| Crystal | Symmetry | Case | Functional | Remark | Result | experiment |
|---|---|---|---|---|---|---|
| NiZnS4 | P21/c | - | MACE-MPA-0 (machine-learned potential) | - | Hill shear modulus 38.64 GPa; aggregate Young's modulus Y (VRH) 99.45 GPa; Hill-averaged Poisson ratio 0.287; longitudinal sound velocity v_l (polycrystalline) 5.515 km/s; S-wave velocity of the polycrystalline material 3.014 km/s; Debye temperature from elastic constants 393.7 K | - |
| ordered WS1.75Te0.25 | P3m1 | Vac_W^0 (site 3 of 4), 36 atoms per supercell, pure elements as reference | revTPSS | doubtful: it includes the strain energy of another functional's geometry | energy of formation 6.33 eV | - |
| delta′-dititanium nitride(110) surface | - | film thickness 4.4 Å | PBEsol | - | ⟨d_NN⟩ 1.953 Å; vertical distance between the film's topmost and bottommost nuclei 2.826 Å; minimum interatomic distance 1.916 Å | - |
| Co3Ag(100) surface | I4/mmm | film thickness 5.5 Å | r²SCAN | doubtful: it includes the strain energy of another functional's geometry | surface formation energy 1.75 J m-2 | - |
| B4N3As | Pmm2 | Ge_B (next to 4 N), 25% Ge-doped | r²SCAN | - | DOS near E_F (about ±0.4 eV) 0.104 states/eV per atom | - |
| ferroelectric lithium tantalate | - | - | PBE0@PBE | - | calculated lowest direct band-gap energy E_dir 6.348 eV | smallest direct gap = 4.9 eV (298 K) |
| Ge3Si11 | Cm | Ga_Ge (site 2 of 3), substitution level 1/6 | LDA | - | calculated gap between the highest occupied and lowest unoccupied levels 0.000 eV | - |
| rutile magnesium fluoride | P42/mnm | - | HSE06@PBE | - | calculated widest band gap in the vicinity of the Fermi level 9.341 eV; calculated gap between the highest occupied and lowest unoccupied levels 9.341 eV | band gap = 12.0 eV |
| corundum-type V2O3 | R-3c | (0001) surface, 7.2 Å film | AM05 | - | total magnetic moment per atom 0.63 μB per atom | - |
| ordered GaTe0.5Se0.5 | Cm | - | HSE06@PBE | - | calculated lowest direct band-gap energy E_dir 1.202 eV | GaTe0.5Se0.5 (alloy, monoclinic, C2/m): band gap = 1.8 eV (nanostructure, photoluminescence) |
| θ-alumina(100) surface | - | film thickness 17.2 Å | PBE | - | CBM depth below vacuum 2.57 eV | Al2O3 (amorphous): electron affinity = 3 eV |
| L11 NiCu | - | - | PBEsol | - | V/N 10.8 Å^3/atom | - |